Computed values

## Ga$_3$Pt$_4$TiSr$_2$ in P-4m2, #115
r²SCAN results
magnetic moment per atom: 0.00 Bohr magnetons per atom

## AgNH$_3$Br in P2$_1$/m, #11
r2SCAN+rVV10 results
E$_f$: -0.42 eV per atom

## LaPd6In6 in Immm
r²SCAN results
mean Bader effective charge Q$_B$ of La: 1.45 e
mean Bader effective charge Q$_B$ of Pd: -0.57 e
mean Bader effective charge Q$_B$ of In: 0.33 e

## K5Hf2F13 in C2/m
HSE results
calculated direct gap E$_g$^dir: 8.79 eV
bandgap calculated with spin–orbit coupling (SOC): 8.77 eV
calculated lowest direct energy gap with spin–orbit effects: 8.79 eV

## C$_{16}$H$_{10}$CrO$_6$S in P2$_1$/m, #11
r2SCAN+rVV10 results
electron mass parallel to the b-axis: 20 m_e

## C$_3$H$_3$Br$_2$Cu$_2$N$_3$ in P6$_3$mc, #186
r2SCAN+rVV10 results
3d-projected electron count per Cu site in the occupied bands: 9.7
centroid of the occupied Cu 3d PDOS (E$_{VBM}$ = 0): -1.23 eV
2p-projected electron count per C site in the occupied bands: 2.2
centroid of the occupied C 2p PDOS (E$_{VBM}$ = 0): -7.84 eV
2p-projected electron count per N site in the occupied bands: 3.3
centroid of the occupied N 2p PDOS (E$_{VBM}$ = 0): -6.63 eV

## bcc aluminum
r²SCAN results
ε′(633 nm): -64
imaginary relative permittivity (2nk) at 633 nm: 14

## Ir$_6$HfMg$_5$ in Cmmm, #65
r²SCAN results
ε′(633 nm): -1.8
imaginary relative permittivity (2nk) at 633 nm: 15

## Nb$_2$Eu$_2$O$_7$ in C2/m, #12
r²SCAN results
hull distance: 77 meV/atom
cohesive energy: 6.49 eV per atom
crystal density: 5.26 g/cm3

## Ru$_2$Hf$_3$ in P4/mmm, #123
r²SCAN results
ε$_2$ at 3 eV excluding the intraband (Drude) term: 16
ε$_2$ at 5 eV excluding the intraband (Drude) term: 13

## MoUB$_4$ in Cmmm, #65
r²SCAN results
U 6d projected DOS at the Fermi level (states/eV per U atom): 0.19
U 5f projected DOS at the Fermi level (states/eV per U atom): 1.47
Mo 4d projected DOS at the Fermi level (states/eV per Mo atom): 0.64
B 2p projected DOS at the Fermi level (states/eV per B atom): 0.070

## CuSrBaGe$_2$Si in Fmmm, #69
r²SCAN results
Ba 5d projected DOS at the Fermi level (states/eV per Ba atom): 0.17
Sr 4d projected DOS at the Fermi level (states/eV per Sr atom): 0.20
Cu 3d projected DOS at the Fermi level (states/eV per Cu atom): 0.044
Ge 4s projected DOS at the Fermi level (states/eV per Ge atom): 0.004
Ge 4p projected DOS at the Fermi level (states/eV per Ge atom): 0.17
Si 3p projected DOS at the Fermi level (states/eV per Si atom): 0.14

## L12 Au$_3$Pd in Pm-3m, #221
r²SCAN results
E$_f$: -0.09 eV per atom
measured: Au3Pd (alloy, Fm-3m): formation enthalpy -32 kJ/mol (298 K, direct reaction calorimetry)

## IrLa$_8$As$_3$Te$_4$ in R-3m, #166
r2SCAN+rVV10 results
μ$_{0M}$: 0.052 T
spin polarization ratio at the Fermi level: 15 %

## Zn$_4$CsSb$_3$ in P4/mmm, #123
r2SCAN+rVV10 results
density of states at the Fermi level with spin-orbit coupling: 0.08 per eV per atom

## Cu$_4$Pt$_3$Pd$_2$ in C2/m, #12
r²SCAN results
ε$_2$ at 0.5 eV excluding the intraband (Drude) term: 128
ε$_2$ at 0.75 eV excluding the intraband (Drude) term: 71
ε$_2$ at 1 eV excluding the intraband (Drude) term: 52
ε$_2$ at 1.25 eV excluding the intraband (Drude) term: 43
ε$_2$ at 1.5 eV excluding the intraband (Drude) term: 32
ε$_2$ at 2 eV excluding the intraband (Drude) term: 21